{"compound": "monoclinic In₃Ag₅O₄", "space_group": "Cm", "method": "PBEsol0", "computed E_gap [eV]": 0.2}
{"compound": "MoTe₄Br", "system": "sheet, uniaxial strain ε_yy = +1%, y in-plane and ⊥ shortest lattice vector", "method": "DFT-PBEsol", "computed E_gap [eV]": 0.9}
{"compound": "SrMg2P2", "space_group": "P-3m1", "method": "PBE0@PBE", "computed E_gap [eV]": 2.8}
{"compound": "Sr2HfZrO6", "space_group": "Pmm2", "system": "on the lattice of Sr2HfTiO6", "method": "DFT-r2SCAN", "computed E_gap [eV]": 4.2}
{"compound": "monoclinic Nb₂Mo₃", "space_group": "C2/m", "method": "optB86b-vdW", "computed E_gap [eV]": 0.0}
{"compound": "monoclinic InB₃N₂P₂", "space_group": "Cm", "method": "rev-vdW-DF2", "computed E_gap [eV]": 0.0}
{"compound": "tetragonal Cs₂Pb₂Cl₃Br₃", "space_group": "P4̄m2", "system": "+1% (001) biaxial strain", "method": "DFT-PBEsol", "computed E_gap [eV]": 1.9, "lab value": "unstrained CsPbBr1.5Cl1.5 (alloy, Pnma): band gap = 2.6 eV (diffuse reflectance)"}
{"compound": "tetragonal HfTiO₄ (hafnium titanate)", "space_group": "P4̄m2", "method": "DFT-HSE06", "computed E_gap [eV]": 3.9, "lab value": "HfTiO4 (orthorhombic, Pbcn): optical gap = 3.42 eV (nanostructure, nanocrystalline sputtered film, allowed indirect transition, optical transmission)"}
{"compound": "WMoS4", "space_group": "P-6m2", "system": "at 2 GPa", "method": "GW (G0W0 from PBE)", "computed E_gap [eV]": 1.1, "lab value": "WMoS4 (alloy, P63/mmc) at ambient pressure: band gap = 1.4 eV (photoluminescence at ambient conditions)"}
{"compound": "monoclinic Ge₄SSe₂Te", "space_group": "Pm", "system": "+2% (001) biaxial strain", "method": "GW (G0W0 from PBE)", "computed E_gap [eV]": 1.1}
{"compound": "4H-copper", "space_group": "P6₃/mmc", "system": "uniaxial strain ∥ [112̄0]: +1.5%", "method": "DFT-PBEsol", "computed E_gap [eV]": 0.0, "lab value": "unstrained Cu (Fm-3m): band gap = 0 eV (a metal, no gap)"}
{"compound": "trigonal Fe₃PdPtNi", "space_group": "P3m1", "method": "DFT-PBE", "computed E_gap [eV]": 0.0}